{"compound": "CsInBrCl", "space_group": "R3m", "method": "HSE06", "calculated band gap [eV]": 3.50}
{"compound": "RbKNaH3", "space_group": "P21/m", "method": "HSE06", "calculated band gap [eV]": 4.10}
{"compound": "C10H21Br2N3", "space_group": "P2_1", "method": "HSE06", "calculated band gap [eV]": 5.22}
{"compound": "Cs3Ag2MnCl8 (cesium silver manganese chloride)", "space_group": "P-3m1", "method": "HSE06", "calculated band gap [eV]": 0.00}
{"compound": "CsMgZn3P3 (cesium magnesium zinc phosphide)", "space_group": "Pmm2", "method": "HSE06", "calculated band gap [eV]": 1.32}
{"compound": "RbH2SBr", "space_group": "Pmma", "method": "HSE06", "calculated band gap [eV]": 5.33}
{"compound": "RbTlSnBr4", "space_group": "I4mm", "method": "r2SCAN+rVV10", "calculated band gap [eV]": 1.22}
{"compound": "Fe5Pt6Ga intermetallic", "space_group": "Immm", "method": "r2SCAN", "calculated band gap [eV]": 0.00}
{"compound": "Mo6Cr7 intermetallic", "space_group": "R-3m", "method": "r2SCAN", "calculated band gap [eV]": 0.00}
{"compound": "Cr(SO4)F", "space_group": "P-1", "method": "HSE06", "calculated band gap [eV]": 4.78}
{"compound": "SnSiSe4", "space_group": "P-42c", "method": "HSE06", "calculated band gap [eV]": 1.23}
{"compound": "ordered HgTe0.75S0.25", "space_group": "R3m", "method": "HSE06", "calculated band gap [eV]": 0.00}
{"compound": "Ca4PuH10 (calcium plutonium hydride)", "space_group": "R-3m", "method": "HSE06", "calculated band gap [eV]": 0.00}
{"compound": "CaCo2O4 (calcium cobalt oxide)", "space_group": "Pnma", "method": "HSE06", "calculated band gap [eV]": 3.55}
{"compound": "K2BeTe2", "space_group": "Ibam", "method": "HSE06", "calculated band gap [eV]": 3.33}
{"compound": "zinc orthovanadate", "space_group": "Cmce", "measured": "band gap 2.96 eV (powder, UV-vis absorption edge with integrating sphere)", "method": "GW (G0W0@r2SCAN)", "calculated band gap [eV]": 4.71}
{"compound": "MnFeCl4", "space_group": "C2/m", "method": "HSE06", "calculated band gap [eV]": 3.25}
{"compound": "BaMg3Ag2 intermetallic", "space_group": "C2/m", "method": "r2SCAN", "calculated band gap [eV]": 0.00}
{"compound": "Al2CTe", "space_group": "I-42d", "method": "HSE06", "calculated band gap [eV]": 1.40}
{"compound": "CsRb2Ba2Br7", "space_group": "Imm2", "method": "HSE06", "calculated band gap [eV]": 5.32}
{"compound": "SrY2F8 (strontium yttrium fluoride)", "space_group": "C2/m", "method": "HSE06", "calculated band gap [eV]": 9.41}
{"compound": "KYW2O8", "space_group": "C2/c", "measured": "band gap 4.3 eV (single crystal)", "method": "HSE06", "calculated band gap [eV]": 5.18}
{"compound": "Ac2Mn2O3Se2", "space_group": "I4/mmm", "method": "HSE06", "calculated band gap [eV]": 2.68}
{"compound": "barium orthothiophosphate", "space_group": "R-3m", "method": "HSE06", "calculated band gap [eV]": 2.70}